formula & space group & system & method & remark & result & measured \\
\hline
InTe & P-6m2, #187 & - & LDA & - & cell volume per atom 34 Å³ per atom & InTe (Fm-3m): volume 29.22 Å³/atom (diffraction) \\
In4Se3S & Cm & sheet, 2 layers & r2SCAN+D4 & doubtful & ionisation energy 6.0 eV & - \\
NiFeB$_{2}$ & Pmc2$_{1}$, #26 & (010) surface plane, 11.7 Å film & PBE & doubtful & density of states N(E) averaged over approximately E$_{F}$ ± 0.2 eV 0.646 states/eV per atom & - \\
Mo4SSe7 & Cm & sheet, 2 layers & HSE06@PBE & - & calculated bandgap energy 1.6 eV & - \\
BN & Fmm2, #42 & two-dimensional crystal, 4 layers & LDA & - & ionisation energy 5.9 eV & - \\
CuCoAs$_{4}$ & P-1, #2 & - & PET-OMat-S (machine-learned potential) & - & formation energy from the elements 0.0 eV per atom & - \\
Pb3SSeTe & Imm2 & - & PBE & - & cell parameter a 4.407 Å; b lattice parameter 6.295 Å; lattice parameter c 13.29 Å; calculated density 7.747 g cm⁻³; average nearest-neighbor distance 3.037 Å; shortest nearest-neighbor distance 2.978 Å & - \\
WSiC$_{2}$ & P3m1, #156 & - & PBEsol & - & formation energy from the elements 0.3 eV per atom & - \\
Ti$_{2}$As$_{2}$O & Cmcm, #63 & - & MACE-MPA-0 (machine-learned potential) & - & formation energy from the elements -1.2 eV per atom & - \\
TiZrN2 & R-3m & neutral N vacancy, 28-atom cell & PBE & - & density of states N(E) averaged over approximately E$_{F}$ ± 0.4 eV 0.412 states/eV per atom & - \\
AlGa$_{2}$P$_{3}$ & P3m1, #156 & neutral V$_{\mathrm{Ga}}$ defect (site 1 of 2), 24-atom cell & PBE & - & average outward relaxation of the first-neighbor shell around the defect -0.051 Å; maximum host-atom displacement Δr$_{max}$ 0.054 Å & - \\
TiW & Cmmm & (100) surface, 7.8 Å film & r2SCAN+SOC & - & work function φ 3.8 eV & - \\
Cr$_{2}$WMoSr$_{4}$O$_{12}$ & I4/mmm, #139 & - & SCAN & not the ground state; doubtful & cell volume per atom 12 Å³ per atom & - \\
ScSbTe$_{3}$ & P2/m, #10 & - & MACE-MPA-0+D3(BJ) (machine-learned potential) & - & formation energy from the elements -0.7 eV per atom & - \\
β-Si$_{3}$N$_{4}$ & - & - & HSE06 & - & calculated bandgap energy 5.7 eV & Si3N4 (amorphous): band gap 5.0 eV (stoichiometric) \\
MoWN & I4$_{1}$md, #109 & (110) surface plane, 6.0 Å film & PBE & doubtful: it includes the strain energy of another functional's geometry & specific surface energy 2.7 J/m² & - \\
ordered Mg$_{0.5}$Zn$_{0.5}$O & P4/mmm, #123 & - & PBEsol+D3(BJ) & - & highest zone-center phonon frequency of the computed cell 516.5 cm-1; enthalpy of mixing ΔH$_{mix}$ from the Fm-3m end members MgO and ZnO -7.325 meV atom⁻¹ & - \\
A-type Sc$_{2}$O$_{3}$ & - & (0001) surface plane, 5.6 Å film & PBE & - & calculated minimum direct energy gap 3.976 eV & bulk Sc2O3 (bixbyite, Ia-3): band gap 6.3 eV \\
Ti2CoCuSb2 & R3m & (11-20) surface, 6.3 Å film & PBEsol & - & density of states N(E) averaged over approximately E$_{F}$ ± 0.2 eV 0.770 states/eV per atom & - \\
ceria (CeO2) & Fm-3m & - & revPBE+D3(BJ) & - & cell volume per atom 13 Å³ per atom & volume 13.20 Å³/atom (diffraction) \\
M'-type TaYO$_{4}$ & - & neutral V$_{\mathrm{Ta}}$ defect, 24-atom cell & LDA & - & total spin moment per cell 5 Bohr magnetons; maximum local spin moment 1.087 Bohr magnetons & - \\
Li$_{6}$AsPO$_{8}$ & Pm, #6 & - & PBE & - & mean bond length at the P site for 4-fold coordination 1.563 Å; mean bond length at the As site for 4-fold coordination 1.724 Å & - \\
ordered Mg$_{0.8}$Zn$_{0.2}$O & R-3m, #166 & neutral V$_{\mathrm{Zn}}$ defect, 40-atom cell & PBE & - & average outward relaxation of the first-neighbor shell around the defect 0.081 Å; maximum host-atom displacement Δr$_{max}$ 0.095 Å & - \\
IrRu$_{2}$HfO$_{8}$ & P2/m, #10 & - & rev-vdW-DF2 & - & density of states N(E) averaged over approximately E$_{F}$ ± 0.4 eV 0.584 states/eV per atom & - \\